Computed values

| crystal | space group | system | method | result | observed |
|---|---|---|---|---|---|
| InGaP$_2$ | P3m1 | - | DFT (PBEsol) | compression modulus 73 GPa | - |
| cubic potassium tantalate | - | uniaxially strained by -1.5% along [001] | GW (G0W0@PBE) | computed E$_g$^dir 3.940 eV | unstrained KTaO3 (Pm-3m): smallest direct gap = 4.35 eV (single crystal, spectroscopic ellipsometry) |